We ran DFT (r2SCAN) on the (001) surface of Y2PdGe (P2_1/m) (14.5 Å film) and found that its N(E) within ~0.2 eV of EF is 0.324 states/eV per atom.

When LuCu2Si2 (I4/mmm) is calculated with hybrid DFT (HSE06), the N(E) within ~0.2 eV of EF is 0.162 states/eV per atom.

We ran r2SCAN+rVV10 on the (110) surface of NbNi2Al (P4/mmm) (17.6 Å film) and found that its N(E) within ~0.2 eV of EF is 0.631 states/eV per atom.

We ran vdW-DF3-opt2 on a (110) slab of MgSc3In2 (about 8 Å thick) and found that its N(E) within ~0.2 eV of EF is 1.362 states/eV per atom.

We ran DFT (r2SCAN) on the (100) surface of CrP2 (C2/m) (14.1 Å film) and found that its N(E) within ~0.2 eV of EF is 0.354 states/eV per atom.

When LuAuSi (P-6m2) is calculated with DFT (PBEsol), the N(E) within ~0.2 eV of EF is 0.221 states/eV per atom.

When Cr8Co (I4/mmm) is calculated with DFT (PBEsol), the N(E) within ~0.2 eV of EF is 0.991 states/eV per atom, the spin polarisation near the Fermi level is 13.66 %, the Hill shear modulus is 112.4 GPa, the isotropic Young's modulus in the Voigt–Reuss–Hill (VRH) scheme is 296.5 GPa, the elastic stiffness c11 is 450.8 GPa and the elastic stiffness c12 is 187.3 GPa.

We ran HISS on the (100) surface of AgCuSb (P4/nmm) (12.5 Å film) and found that its N(E) within ~0.2 eV of EF is 0.273 states/eV per atom.

We ran DFT (r2SCAN) on the (10-11) surface of HfV6Sn6 (P6/mmm) (8.3 Å film) and found that its N(E) within ~0.2 eV of EF is 0.628 states/eV per atom.

When the (110) surface of Sc5GeTe4 (I4/m) (12.9 Å film) is calculated with r2SCAN+SOC, the N(E) within ~0.2 eV of EF is 0.638 states/eV per atom.

When PrAlGe (I4_1md) is calculated with TM, the N(E) within ~0.2 eV of EF is 1.145 states/eV per atom, the spin polarisation near the Fermi level is 71.81 % and the largest on-site spin moment is 2.014 μ_B. When it is measured, the ordered moment is 2.29 μB (for Pr, at 1.6 K, by neutron diffraction, on a powder).

We ran hybrid DFT (HSE06) on the (100) surface of Zr5Cu2Al (I4/mmm) (6.4 Å film) and found that its N(E) within ~0.2 eV of EF is 0.722 states/eV per atom.

When the (10-10) surface of Mg3La3PdAu2 (P-62m) (6.7 Å film) is calculated with DFT (r2SCAN), the N(E) within ~0.2 eV of EF is 0.820 states/eV per atom.

We ran r2SCAN+D4 on Ag5Cu4 (Fmmm) and found that its N(E) within ~0.2 eV of EF is 0.270 states/eV per atom.

When Ta2MoSi2 (P4/mbm) is calculated with r2SCAN+SOC, the N(E) within ~0.2 eV of EF is 0.524 states/eV per atom.

When the (10-10) surface of Zr2Sn (P63/mmc) (8.7 Å film) is calculated with MS-B86bl, the N(E) within ~0.2 eV of EF is 0.937 states/eV per atom.

When the (100) surface of Co2Pt2Ni5 (C2/m) (10.2 Å film) is calculated with WC, the N(E) within ~0.2 eV of EF is 1.404 states/eV per atom, the spin polarisation near the Fermi level is -74.60 % and the largest on-site spin moment is 1.984 μ_B.

When the (110) surface of RuNbO4 (I4_1md) (7.2 Å film) is calculated with DFT (PBEsol), the N(E) within ~0.2 eV of EF is 0.456 states/eV per atom, the spin polarisation near the Fermi level is -0.62 % and the largest on-site spin moment is 0.458 μ_B.

When Ti6SnSb2 (P-62m) is calculated with TASK, the N(E) within ~0.2 eV of EF is 0.531 states/eV per atom.

We ran DFT-LDA on the (110) surface of Zr5MoRh4 (P4/mmm) (9.3 Å film) (remark: doubtful) and found that its N(E) within ~0.2 eV of EF is 0.845 states/eV per atom.

We ran DFT (PBEsol) on a (11-20) film of Y3C (about 7 Å thick, with La for the outermost Y) and found that its N(E) within ~0.2 eV of EF is 1.000 states/eV per atom.

We ran r2SCAN+SOC on tetra-auricupride (AuCu) and found that its N(E) within ~0.2 eV of EF is 0.297 states/eV per atom.

We ran r2SCAN+SOC on the (10-11) surface of Pt7Ag6 (R-3m) (4.5 Å film) and found that its N(E) within ~0.2 eV of EF is 0.808 states/eV per atom.

When a sheet of HfSnSSe3 (Pm) (3 layers) is calculated with MS-B86bl, the N(E) within ~0.2 eV of EF is 0.142 states/eV per atom.

When SrCo2Ga2 (I4/mmm) is calculated with HISS (remark: doubtful: a missing or small moment may come from starting with too little spin, or none), the N(E) within ~0.2 eV of EF is 0.262 states/eV per atom.

We ran hybrid DFT (HSE06) on the (101) surface of FePt4Zn (P4/mmm) (10.6 Å film) and found that its N(E) within ~0.2 eV of EF is 0.357 states/eV per atom and its spin polarisation near the Fermi level is -10.31 %.

We ran hybrid DFT (HSE06) on a (010) film of Ir2Pt (about 12 Å thick, with Co for the outermost Ir) and found that its N(E) within ~0.2 eV of EF is 0.657 states/eV per atom, its spin polarisation near the Fermi level is 6.18 % and its largest on-site spin moment is 2.541 μ_B.

We ran r2SCAN+SOC on the (11-20) surface of ScHfN (P3m1) (8.0 Å film) and found that its N(E) within ~0.2 eV of EF is 0.775 states/eV per atom.

We ran hybrid DFT (HSE06) on the (001) surface of Mg2YGa4 (C2/c) (5.7 Å film) and found that its N(E) within ~0.2 eV of EF is 0.292 states/eV per atom.

When the (11-20) surface of MnCuGa (P6_3/mmc) (8.2 Å film) is calculated with BEEF-vdW, the N(E) within ~0.2 eV of EF is 0.710 states/eV per atom, the spin polarisation near the Fermi level is -38.62 % and the largest on-site spin moment is 3.602 μ_B.

We ran r2SCAN+rVV10 on the (100) surface of La2Ni2Sn (P4/mbm) (11.2 Å film) and found that its N(E) within ~0.2 eV of EF is 0.596 states/eV per atom.

When the (010) surface of YB2C (Pbam) (10.2 Å film) is calculated with optB86b-vdW, the N(E) within ~0.2 eV of EF is 0.273 states/eV per atom.